DFT (r2SCAN) gives Zr3Nb2C4 (#12) a volume of 14 A^3/atom.

rMS-RPBEl gives AgMnTe2 (Cm) a density of electronic states g(E) within roughly 0.4 eV on either side of the Fermi level of 0.454 states/eV per atom and a max. atomic spin moment ms of 4.014 μB.

optB86b-vdW gives Ag2AlGaO4 (P2/m) an electron effective mass m* of 0.40 mₑ.

optB88-vdW gives Li2CN2 (I4/mmm) (-0.5% biaxial strain in the (001) plane) an orientationally averaged effective hole mass (harmonic average) of 1.132 mₑ, an E_strain of 0.125 meV per atom and an average of the two in-plane principal stresses (tension taken as positive) of -0.339 GPa.

DFT (PBEsol) predicts that Sr2Zn3Ga4Si (#115) (+1.6% (001) biaxial strain) has a computed band gap of 0.0 eV.

PET-MAD-S 1.6 (machine-learned potential) predicts that HfZrAg (#123) has a Debye temperature ΘD from the average sound velocity of 255.9 K.

hybrid DFT (HSE06) gives Ni3Te4 (#166) (under 20 GPa) a volume of 17 A^3/atom.

hybrid DFT (HSE06) gives LiAlS2 (#166) a volume of 19 A^3/atom.

PBEsol+DMFT gives MnZn2 (Pmn21) a maximum dynamically screened moment of a d shell in the paramagnetic state of 2.751 μB and a highest instantaneous on-site magnetic moment of the d electrons of 3.071 μB.

DFT (PBEsol) predicts that Fe6GaAl5 (#65) (FM ordering) has an E_form of -0.3 eV/atom.

DFT (PBEsol) gives Rb2CaSe2O8 (R-3m) (-0.75% biaxial strain in the (0001) plane) an E_strain of 0.681 meV per atom and an average of the two in-plane principal stresses (tension taken as positive) of -0.701 GPa.

HSE06+D3(BJ) gives C11H20N2S3 (P1) a computed direct band gap of 3.483 eV.

hybrid DFT (HSE06) predicts that HfSiO4 (#216) (uniaxial strain ∥ [110]: -2.4%) has a computed band gap of 6.2 eV. In the lab, unstrained HfSiO4 (amorphous) shows a band gap of 6.0 eV.

r²SCAN+SOC predicts that Ti2ReS3Se3 (#8) has a density of electronic states g(E) within roughly 0.2 eV on either side of the Fermi level of 0.223 states/eV per atom.

OFR2 predicts that Mo3Pt4Co (#35) has an E_form of -0.1 eV/atom.

r²SCAN+SOC predicts that Mg6MnAs2 (#189) (ordering with P-62m symmetry, 50% of pairs unlike) has a net magnetic moment μ of 0.5 μB/atom.

DFT (r2SCAN) predicts that Ba2CuAgSb2 (#187) (uniaxial strain ∥ [11-20]: +1%) has an E_strain of 0.762 meV per atom and a tension-positive uniaxial stress of 0.848 GPa.

DFT (r2SCAN) gives Cd2HgSe2Te (#8) an electron effective mass m* of 0.04 mₑ.

HSE06+D3(BJ) predicts that HfTiVSe6 (#8) (uniaxial strain ∥ [010]: +3%) has a max. atomic spin moment ms of 1.739 μB.

r²SCAN+rVV10 predicts that C5H8Te3 (#15) (under 4 GPa) has an electron effective mass m* of 0.45 mₑ.

DFT (PBEsol) gives Co3Pd2Fe3 (#156) a density of electronic states g(E) within roughly 0.2 eV on either side of the Fermi level of 1.248 states/eV per atom, a DOS spin polarization near EF of -68.07 %, a max. atomic spin moment ms of 2.609 μB, a magneto-crystalline anisotropy energy per atom (positive values indicate an easy axis) of -0.179 meV per atom, a uniaxial magnetocrystalline anisotropy constant Ku (positive for easy axis) of -2.392 MJ/m³ and an orbital magnetic moment of the most magnetic element of 0.072 μB.

SCAN+rVV10 gives trigonal Te (P3221) a volume of 33 A^3/atom. In the lab, it shows a volume of 33.99 Å³/atom (diffraction).

DFT (r2SCAN) predicts that Gd2CuO4 (#139) has a density of electronic states g(E) within roughly 0.2 eV on either side of the Fermi level of 0.098 states/eV per atom, a DOS spin polarization near EF of -3.93 % and a max. atomic spin moment ms of 6.746 μB.

DFT (LDA) predicts that Sr3MoS6 (#12) (remark: doubtful: it relaxed to a cell whose proportions differ from the given one's by over 8%) has an E_form of -1.6 eV/atom.